According to revTPSS, PdAg in P-6m2 (remark: doubtful: it includes the strain energy of another functional's geometry) has an E − E(CuPt-type) of 12.80 meV atom⁻¹.

At the SevenNet-0 (machine-learned potential) level, In$_4$PtPd$_7$ in P$\bar{1}$ shows a G$_{Hill}$ of 25.22 GPa, a VRH-averaged elastic modulus E of 71.27 GPa, a maximum phonon frequency at Γ (simulation cell) of 173.2 cm^-1, an alloy formation enthalpy from the C2/m parent compounds Pd$_2$In and Pt$_2$In of -2.355 meV atom⁻¹, a Poisson's ratio (Voigt–Reuss–Hill average) of 0.413 and a longitudinal acoustic velocity (polycrystalline average) of 3.878 km s⁻¹.

At the r2SCAN level, HfAl$_2$MgO$_6$ in R3 (remark: without LO-TO splitting) shows a highest-frequency Γ mode without LO–TO splitting of 720 cm^-1.

At the PBEsol level, Pb4S3O5 in P1 shows a computed bandgap of 0.00 eV.

At the r2SCAN level, TiRb$_2$Br$_4$Cl$_2$ in I4/mmm (remark: doubtful) shows a directional harmonic mean hole mass ⟨1/m$_h$*⟩⁻¹ of 1.122 mₑ.

At the r2SCAN level, AuCd-type PtMo (-0.5% strain applied along the [001] axis) shows a unit cell dimension a of 4.481 angstrom, a b of 2.732 angstrom, a lattice parameter c of 4.930 angstrom, a mass density of 16.02 g/cm^3, a mean nearest-neighbor separation of 2.732 angstrom and a min. Mo–1NN distance of 2.732 angstrom. Measurements on PtMo (Pmma) find a = 4.475, b = 2.729, c = 4.914 Å (on the paper's own axes). Measurements on unstrained PtMo (phase not stated) find a density of 15.7 g/cm³ (approximate).

According to PBEsol, ordered Cd$_{0.4}$Zn$_{0.6}$S$_{0.4}$Te$_{0.6}$ in R3m (at 1 gigapascals) (remark: without LO-TO splitting) has a highest-frequency Γ mode without LO–TO splitting of 318 cm^-1.

According to PBEsol, Al$_2$GaN$_3$ in P4/nmm (biaxial ε$_∥$ = +1.2%, (110) plane) has a computed bandgap of 2.07 eV. Measurements on Al2GaN3 (alloy, P63mc) find a band gap of 4.87 eV (film, optical transmittance and reflectance).

At the HSE12s level, Al$_2$Ru$_3$Mo in P4/mmm (fixed MoRu$_3$Si$_2$ cell) (remark: without LO-TO splitting) shows a highest-frequency Γ mode without LO–TO splitting of 371 cm^-1.

According to PET-OMat-S (machine-learned potential), ordered Mg$_{0.8}$Hg$_{0.2}$S$_{0.2}$Se$_{0.8}$ in R3m (remark: without LO-TO splitting) has a highest-frequency Γ mode without LO–TO splitting of 348 cm^-1.

According to PBEsol, ordered TiSnTe$_{1.5}$S$_{0.5}$Se$_2$ in P1 (shear strain of +2.4% between the [010] and [001] directions) has a ΔE vs. the undeformed cell of 0.512 meV atom⁻¹ and a shearing stress of 0.226 GPa.

According to LDA, ZnPd$_3$ in I4/mmm has an average volume per atom of 13.8 Å^3/atom.